Computed values

| formula | space group | case | method | atomic volume [Å3/atom] | measured |
|---|---|---|---|---|---|
| MgO₂Zn | No. 156 | 1 + 1 superlattice | CHGNet 0.3.0 (machine-learned potential) | 12 | - |
| SeTeW | No. 187 | - | PBE+D3(BJ) | 22 | - |
| B₄TaTi | No. 191 | 2 + 2 superlattice | PET-OMat-S (machine-learned potential) | 9 | - |
| Ge₄S₂SeTe | No. 6 | 3 + 3 superlattice | rVV10 | 25 | - |
| CHfW | No. 156 | - | PET-MAD-S 1.6 (machine-learned potential) | 14 | - |
| AgBaBi | No. 194 | - | r²SCAN | 33 | volume = 32.39 Å³/atom (diffraction) |
| CaLa | No. 123 | 3 + 3 superlattice | GGA-PBEsol | 37 | - |
| PdRu | No. 166 | 1 + 1 superlattice | GGA-PBE | 14 | - |
| Al₂GaInN₄ | No. 156 | 1 + 1 superlattice | GGA-PBEsol | 12 | - |
| GaInSb₂ | No. 115 | 2 + 2 superlattice | PET-OMat-S (machine-learned potential) | 33 | - |
| HfLi₂V | No. 47 | - | GGA-PBEsol | 17 | - |
| FeNi₂Pd | No. 25 | - | GGA-PBEsol | 12 | - |
| In4AsPSb2 | Pc | 2 + 2 superlattice | SevenNet-0 (machine-learned potential) | 32 | - |
| PbSSeSn | No. 156 | 3 + 3 superlattice | GGA-PBEsol | 27 | - |
| Al₄CuNiRhRu | No. 25 | 1 + 1 superlattice | GGA-PBEsol | 13 | - |
| Pd2GeSi | Pmn21 | - | MACE-MPA-0 (machine-learned potential) | 16 | - |
| 4H hexagonal silver | - | - | GGA-PBE | 18 | volume = 18.04 Å³/atom (diffraction) |
| CaCl₂ (calcium chloride) | No. 225 | - | GGA-PBEsol | 24 | CaCl2 (Pnnm): volume = 28.09 Å³/atom (diffraction) |
| 2H-gallium antimonide | - | - | WC | 29 | - |
| ZrTiNbN3 | P3m1 | - | r2SCAN+rVV10 | 11 | - |
| CoCu₄IrNi₂ | No. 7 | 2 + 2 superlattice | GGA-PBE | 12 | - |
| anatase HfO2 | I41/amd | - | SevenNet-l3i5 (machine-learned potential) | 14 | HfO2 (P21/c): volume = 11.53 Å³/atom (diffraction) |
| CdMgO₂ | No. 8 | - | GGA-PBE | 14 | - |
| AlAsGa₃P₂Sb | No. 6 | 2 + 2 superlattice | r²SCAN | 23 | - |